Computed values

Ba3Ho2P4S16 (Pbcn)
functional: rev-vdW-DF2
cell volume per atom: 24.4 Å³/atom
experimental value: volume = 24.58 Å³/atom (293 K, diffraction)